Li3V2SbO6 (space group C2/m) | MACE-MPA-0 (machine-learned potential) | volume 10.7 A^3/atom
monoclinic ordered In₀.₆Ga₀.₂Al₀.₂P₀.₄As₀.₆ (space group Cm, No. 8) | rSCAN | volume 24.9 A^3/atom
rhombohedral ScVC₂ (space group R-3m, No. 166), +1.2% biaxial strain in the (10-10) plane | PET-OMat-S (machine-learned potential) | volume 10.7 A^3/atom
Ga3PAs2 (space group Imm2) | GGA-PBE | volume 23.2 A^3/atom
CuPt-ordered InGaAs2 (space group R3m) | GGA-PBEsol | volume 25.5 A^3/atom
zinc-blende InP (space group F-43m, No. 216), +1% uniaxial strain along [111] | RPBE | volume 27.2 A^3/atom [experimental value: unstrained InP (F-43m): volume 25.41 Å³/atom (diffraction)]
rock-salt KCl (space group Fm-3m, No. 225), at 1 GPa | r²SCAN | volume 29.7 A^3/atom [experimental value: KCl (Fm-3m) at ambient pressure: volume 31.15 Å³/atom (diffraction)]
Ti2PdAu (space group Pmm2), -0.75% uniaxial strain along [001] | EAM (force field) | volume 17.2 A^3/atom
tetragonal ScInAl₂As₄ (space group I4/mmm, No. 139) | GGA-PBEsol | volume 20.1 A^3/atom
Ba3CoV2O9 (space group P-3m1) | PBE+U | volume 12.9 A^3/atom
WMoS4 (space group P-6m2), +3.6% uniaxial strain along [0001] | optB88-vdW | volume 19.1 A^3/atom
LiFeWO4 (space group P4322) | PBE+U | volume 11.9 A^3/atom